Formula; Symmetry; Case; Theory; V/N [Å³ per atom]; experimental value
La3As2P; P-3m1; -; hybrid DFT (HSE06); 28.9; -
TiSnO₄; I4₁md, tetragonal; -; PET-MAD-S 1.6 (machine-learned potential); 11.3; -
Ir3Ge; I4/mcm; -; r2SCAN+SOC; 14.3; -
Y2SnC; R-3m; -; DFT-PBEsol; 21.8; -
AgAl₇; P4/mmm, tetragonal; -; DFT (LDA); 15.9; -
Ca₃Ga₂O₆; I4/mmm, tetragonal; pressurized to 9 GPa; DFT-PBEsol; 11.5; -
ScTe; P6̄m2, hexagonal; -; MACE-MPA-0 (machine-learned potential); 25.3; ScTe (P63/mmc): volume 24.71 Å³/atom (293 K, diffraction)
Al₃TaO₇; C222₁, orthorhombic; -; DFT (r2SCAN); 10.0; -
ScSi2; Cmcm; -; r2SCAN+SOC; 16.8; ScSi2 (P6/mmm): volume 14.97 Å³/atom (diffraction)
NbFeNiGa; I4̄m2, tetragonal; -; DFT (r2SCAN); 13.2; -
ordered Sn₂.₅Ge₀.₅C₂; Imm2, orthorhombic; -; hybrid DFT (HSE06); 17.9; -
AgBiF₄; I4₁/amd, tetragonal; (001) biaxial strain, ε = +0.8%; hybrid DFT (HSE06); 15.6; -
Cs₂KRbS₂; P4̄m2, tetragonal; -; GAM; 43.2; -
Cu₂CaGeTe₄; I4̄2m, tetragonal; (100) biaxial strain, ε = -1.6%; GAM; 32.7; -
Ga₂TeSSe; Cc, monoclinic; -; LC-ωPBE; 28.1; -
AlNbO₄; Cmmm, orthorhombic; uniaxial [100] strain of +1.5%; SCAN+rVV10; 10.3; -
SiC; P4₂/mnm, tetragonal; uniaxial [100] strain of -2%; r2SCAN+D4; 10.5; unstrained SiC (R3m): volume 10.33 Å³/atom (diffraction)
fluorite-type CoSi₂; -; -; DFT (r2SCAN); 12.5; volume 12.87 Å³/atom (diffraction)
Ta₃NiPt; Fmm2, orthorhombic; -; hybrid DFT (HSE06); 16.0; -
BaSrCdF₆; Imm2, orthorhombic; -; r2SCAN+SOC; 16.2; -
SrSnSO₆; P312, trigonal; -; DFT (r2SCAN); 12.8; -
Al₂WO₆; P3̄1m, trigonal; -; PET-MAD-S 1.6 (machine-learned potential); 9.3; -
In4AlGaP2As4; Cm; -0.75% biaxial strain in the (001) plane; DFT (r2SCAN); 25.4; -
ScSnN; P6̄m2, hexagonal; -; DFT (LDA); 16.5; -
MgCa₂F₆; P3̄1m, trigonal; uniaxial [0001] strain of +1.5%; PET-OMat-S (machine-learned potential); 14.1; -
Na₂ScInBr₆; R3, rhombohedral; -; DFT (r2SCAN); 31.7; -
TaRh₂; P6₃/mmc, hexagonal; -; DFT-PBEsol; 14.9; -
HgGeS; P3m1, trigonal; -; rVV10; 26.5; -
ZrTaRh₂; P4/mmm, tetragonal; -; DFT (r2SCAN); 16.8; -
SnTl₂Se₂O₈; R3̄m, rhombohedral; -; SevenNet-l3i5 (machine-learned potential); 17.8; -
PbSiGe₂; C2/m, monoclinic; -; DFT (LDA); 24.5; -
Cu₂CdSnS₂Se₂; C2, monoclinic; -; r2SCAN+rVV10; 22.5; -